NpO2(SeO3) (P21/m): theory against experiment

### Volume
| source | value | notes |
|---|---|---|
| MACE-MPA-0+D3(BJ) (machine-learned potential) | 15.26 Å³/atom | calculated |
| r2SCAN+D3(BJ) | 14.79 Å³/atom | calculated |
| rVV10 | 15.2 Å³/atom | calculated |
| r2SCAN+rVV10 | 14.61 Å³/atom | calculated |
| measured | 15.07 Å³/atom | 296 K, diffraction |